| formula | space group | method | atomic volume [Å^3/atom] | experimental value |
|---|---|---|---|---|
| Ir5InAl4 | P4/mmm | DFT-PBEsol | 14.0 | - |
| Sc2Se3 | R-3m | HSE06+D3 | 24.5 | - |
| LuAlO3 perovskite | - | DFT-PBEsol | 9.9 | - |
| Co4Pt3Pd2Ni | P4/mmm | DFT-r2SCAN | 13.2 | - |
| Fr2GeAs2 | Ibam | DFT-HSE06 | 39.2 | - |
| CaCoTeO5 | C2/c | DFT-PBEsol | 12.9 | - |
| NbPd2Al3 | P4/mmm | DFT-PBEsol | 14.8 | - |
| InSe | Cmcm | r2SCAN+D3(BJ) | 29.7 | - |
| ScSi2TaO8 | I-4m2 | vdW-DF2 | 11.0 | - |
| Ba2SnO4 | Ama2 | DFT-r2SCAN | 19.4 | Ba2SnO4 (I4/mmm): volume 16.17 Å³/atom (diffraction) |
| HfZrBr4Cl2 | C2 | rev-vdW-DF2 | 28.8 | - |
| CuAu3Ag6 | C2 | EAM (force field) | 16.4 | - |
| Sc3Ta2NbC6 | C2/m | DFT-r2SCAN | 11.7 | - |
| Ti3VN4 | Cmmm | MACE-MPA-0 (machine-learned potential) | 9.2 | - |
| Mo2Co3Si4 | Imm2 | DFT-r2SCAN | 13.5 | - |
| PdTl2F6 | P-3m1 | SevenNet-l3i5 (machine-learned potential) | 17.2 | - |
| Sc6Sb3AsSe2 | C2/m | DFT-PBEsol | 22.0 | - |
| PtHg4Cu3 | Pmmm | DFT-PBEsol | 16.2 | - |
| CuAgCdGeS2Se2 | C2 | DFT-PBEsol | 22.4 | - |
| Ta2Nb2Se3S3 | Pm | HISS+SOC | 19.0 | - |
| Nb3Te4 | P63/m | DFT-r2SCAN | 26.4 | volume 25.69 Å³/atom (diffraction) |
| Y2CuS2Te2O14 | P-1 | SevenNet-l3i5 (machine-learned potential) | 13.8 | volume 13.27 Å³/atom (298 K, diffraction) |
| HfTi2Sb | Cmcm | r2SCAN+D3(BJ)-ATM | 19.3 | - |
| LaGaSe2 | Pmc21 | DFT-PBEsol | 23.9 | - |